At the HSE06 level, Ca2AuBi (Fm-3m) (-2.25% biaxial strain in the (001) plane) shows a V/N of 26.6 A^3/atom.

At the LDA level, Ag2 In1 Y1 (Fm-3m) shows a V/N of 19.7 A^3/atom. When it is measured, the volume is 20.66 Å³/atom (diffraction).

According to PBEsol, C2 Nb2 Ti1 (Immm) has a V/N of 12.6 A^3/atom.

According to vdW-DF3-opt1, Cl6 Cs2 Ge1 Zn1 (Fm-3m) has a V/N of 26.3 A^3/atom.

At the PBEsol level, F6 Na1 Rh1 (R-3) (remark: doubtful: two programs disagree under PBEsol) shows a V/N of 15.3 A^3/atom.

At the SCAN+rVV10 level, K1 Li1 Na1 Te4 V1 (I-4) shows a V/N of 33.4 A^3/atom.

According to LDA, Al2 Ca2 Se5 (Ima2) has a V/N of 23.4 A^3/atom.

According to PET-MAD-S 1.6 (machine-learned potential), Au1 Ga2 La1 (R-3m) has a V/N of 22.1 A^3/atom.

At the r²SCAN level, Si1 Y2 (R-3m) shows a V/N of 30.2 A^3/atom.

At the MACE-MPA-0 (machine-learned potential) level, Hg2Zn4SeTe5 (P3m1) shows a V/N of 31.1 A^3/atom.

According to HSE06, Ir1 Li1 S2 (P-3m1) has a V/N of 15.8 A^3/atom.

According to HSE06, Cl4 K1 Rb1 Tl2 (P2/m) has a V/N of 34.6 A^3/atom.

At the HISS level, Cs4 K2 Rb2 S1 Se3 (Fmm2) shows a V/N of 44.3 A^3/atom.

At the EAM (force field) level, Al3 Au4 (I4/mmm) (remark: doubtful: it relaxed to a cell whose proportions differ from the given one's by over 8%) shows a V/N of 17.5 A^3/atom.

At the MS-B86bl level, Be4 In1 Ir1 (F-43m) shows a V/N of 10.7 A^3/atom.

According to TM, Sb3 Se1 Te2 Y6 (C2/m) has a V/N of 27.9 A^3/atom.